Crystal	Symmetry	Method	Atomic volume [Å3/atom]	lab value
FeSe5U2	C2/c, No. 15	DFT (r2SCAN)	23.5	-
YAsO4	P21/c	DFT (r2SCAN)	12.4	YAsO4 (I41/amd): volume = 12.40 Å³/atom (diffraction)